{"formula": "ilmenite sodium antimonate(10-11) slab", "case": "18.0 Å thick", "xc": "PBE+D3(BJ)", "remark": "doubtful: it includes the strain energy of another functional's geometry", "specific surface energy [J/m2]": 1.15}
{"formula": "Ni3Cd2Sn2(110) slab", "sg": "C2/m, no. 12", "case": "3.9 Å thick", "xc": "LDA", "remark": "doubtful: it includes the strain energy of another functional's geometry", "specific surface energy [J/m2]": 1.54}
{"formula": "alpha-tin monoxide", "sg": "P4/nmm, no. 129", "case": "2D form, number of layers: 2", "xc": "PBE+D3", "cleavage energy [J/m2]": 0.40}
{"formula": "alpha-germanium telluride(11-20) slab", "sg": "R3m, no. 160", "case": "16.6 Å thick", "xc": "PET-MAD-S 1.6 (machine-learned potential)", "specific surface energy [J/m2]": 0.34}
{"formula": "CoAg2Cu", "sg": "C2/m, no. 12", "xc": "SevenNet-0 (machine-learned potential)", "volume per atom [A^3/atom]": 15.0}
{"formula": "GeSb2SeTe3", "sg": "R3m, no. 160", "xc": "LDA", "remark": "doubtful: the gap is so narrow that the bands may be inverted", "m_e* [mₑ]": 0.11}
{"formula": "In2Ga2TeSe3", "sg": "Fmm2, no. 42", "xc": "PBEsol", "volume per atom [A^3/atom]": 25.7}
{"formula": "ZrTi2C3", "sg": "P-3m1, no. 164", "xc": "r2SCAN", "density of states within about 0.4 eV of the Fermi energy [states/eV per atom]": 0.138}
{"formula": "vacancy-ordered double perovskite cesium hafnium chloride(111) slab", "case": "17.9 Å thick", "xc": "PBEsol", "mean nearest-neighbour (NN) spacing [Å]": 2.704, "slab thickness d between the centres of the outermost atoms [Å]": 14.84, "smallest interatomic separation [Å]": 2.436}
{"formula": "β-silicon nitride", "case": "neutral N-site vacancy (site 2 of 2), 28-site supercell", "xc": "PBE", "mean radial shift ⟨Δr⟩ of the defect's first neighbours (negative if inward) [Å]": -0.096, "maximum displacement of a host atom from its unrelaxed position [Å]": 0.189}
{"formula": "tin dioxide(110) slab", "sg": "I-42d, no. 122", "case": "8.3 Å thick", "xc": "r2SCAN", "remark": "doubtful: it includes the strain energy of another functional's geometry", "specific surface energy [J/m2]": 0.17}
{"formula": "GeSi3O8", "sg": "C2", "case": "neutral O interstitial, 24-atom cell", "xc": "HSE06@PBE", "calculated largest E_g near the Fermi energy [eV]": 5.887, "calculated E_LUMO − E_HOMO [eV]": 5.887}
{"formula": "c-boron nitride(110) slab", "case": "9.0 Å thick", "xc": "HSEsol", "calculated E_g^dir [eV]": 4.114, "expt.": "BN (hexagonal (h-BN), P63/mmc): smallest direct gap 6.45 eV (film, doped, 300 K, photocurrent excitation spectroscopy)"}
{"formula": "InGaAl2Se6", "sg": "R3", "case": "neutral H interstitial, 30-atom cell, from the pure elements", "xc": "PET-OMAD-S+D3(BJ) (machine-learned potential)", "ΔE_f [eV]": 0.56}
{"formula": "Li2Mg2AsP", "sg": "P-4m2, no. 115", "xc": "PBEsol", "volumetric mass density [g/cm3]": 2.512, "mean nearest-neighbour (NN) spacing [Å]": 2.611, "average nearest-neighbor distance around P (CN = 8) [Å]": 2.609, "average nearest-neighbor distance around As (CN = 8) [Å]": 2.640}
{"formula": "CaPtGa(010) slab", "sg": "Pnma, no. 62", "case": "6.6 Å thick", "xc": "r2SCAN", "E_vac − E_F [eV]": 3.29}